PET-OMat-S (machine-learned potential) predicts that Cd<sub>9</sub>ZnHg<sub>2</sub>S<sub>12</sub> (Cm) has a formation energy from the elements of -0.57 eV/atom.

r²SCAN gives Si<sub>8</sub>Ge<sub>3</sub>C<sub>3</sub>Sn<sub>2</sub> (P3m1) a formation energy from the elements of 0.51 eV/atom.

SevenNet-0 (machine-learned potential) predicts that CaAgP (P-62m) has a formation energy from the elements of -0.76 eV/atom.

WC predicts that AuCu3-type YSn<sub>3</sub> (Pm-3m) (remark: doubtful: it includes the strain energy of another functional's geometry) has a formation energy from the elements of -0.51 eV/atom. In experiments on it, the formation enthalpy is -209.2 kJ/mol (calorimetry).

PBEsol+D3(BJ) predicts that Ga<sub>3</sub>Al<sub>2</sub>As<sub>5</sub> (Imm2) (remark: doubtful: it includes the strain energy of another functional's geometry) has a formation energy from the elements of -0.28 eV/atom.

RPBE predicts that Pd<sub>2</sub>Au<sub>3</sub>Cu<sub>2</sub>Si<sub>3</sub> (P2/m) has a formation energy from the elements of -0.08 eV/atom.

PBE predicts that Li<sub>4</sub>C<sub>2</sub>S<sub>5</sub>O (P1) (remark: doubtful: it includes the strain energy of another functional's geometry) has a formation energy from the elements of -0.74 eV/atom.

r²SCAN gives SnSi<sub>7</sub> (C2/m) a formation energy from the elements of 0.08 eV/atom.

revPBE gives Cs4Sn3PbI12 (Pm) (remark: doubtful: it includes the strain energy of another functional's geometry) a formation energy from the elements of -1.03 eV/atom.

PBE predicts that TiMo<sub>3</sub>CN (Imm2) (remark: doubtful: it includes the strain energy of another functional's geometry) has a formation energy from the elements of -0.48 eV/atom.

PET-OMat-S (machine-learned potential) predicts that Ti<sub>4</sub>Ni<sub>4</sub>SnGeSi<sub>2</sub> (Pm) has a formation energy from the elements of -0.64 eV/atom.

PBEsol gives GaAlS3 (Cm) a formation energy from the elements of -0.84 eV/atom.

WC gives Pb<sub>3</sub>Sn<sub>2</sub>S<sub>4</sub>Se (R3m) (remark: doubtful: it includes the strain energy of another functional's geometry) a formation energy from the elements of -0.59 eV/atom.

LAK gives Ga<sub>3</sub>As<sub>2</sub>Sb (P3m1) (remark: doubtful: it includes the strain energy of another functional's geometry) a formation energy from the elements of -0.38 eV/atom.

r²SCAN gives LiZnPTeSe<sub>3</sub> (P1) (remark: doubtful: it includes the strain energy of another functional's geometry) a formation energy from the elements of -0.54 eV/atom.

AM05 gives TiSnTe<sub>4</sub> (Imma) (remark: doubtful: it includes the strain energy of another functional's geometry) a formation energy from the elements of -0.37 eV/atom.

MACE-MPA-0 (machine-learned potential) gives CoPd<sub>2</sub>Ni<sub>5</sub>Si<sub>8</sub> (Pm) a formation energy from the elements of -0.51 eV/atom.

PBE+D3(BJ) gives a sheet of Ta2SSe3 (Pm) (1 layer) a formation energy from the elements of -0.79 eV/atom.

PBEsol+D3 gives chalcopyrite AGSe (remark: doubtful: it includes the strain energy of another functional's geometry) a formation energy from the elements of -0.40 eV/atom. Experimentally, it has a formation enthalpy of -239.4 kJ/mol (298 K, EMF).

PBEsol gives W3Pd3Si2Ge (P-6) a formation energy from the elements of -0.14 eV/atom.

PBE+D3 predicts that InGaO<sub>3</sub> (R32) (remark: doubtful: it includes the strain energy of another functional's geometry) has a formation energy from the elements of -1.64 eV/atom.

r²SCAN+rVV10 gives BiSbTe<sub>3</sub> (C2/m) (remark: doubtful: it includes the strain energy of another functional's geometry) a formation energy from the elements of -0.19 eV/atom.

PBEsol gives In2Ga4As5Sb (P3m1) a formation energy from the elements of -0.20 eV/atom.

PBE predicts that yttrium tantalate (YTaO<sub>4</sub>) (C2/m) has a formation energy from the elements of -3.23 eV/atom. Experimentally, YTaO4 (M' monoclinic, P2/c) has a formation enthalpy of -2067 kJ/mol, or -3.571 eV/atom (powder, 298 K, oxide melt solution calorimetry with literature oxide enthalpies).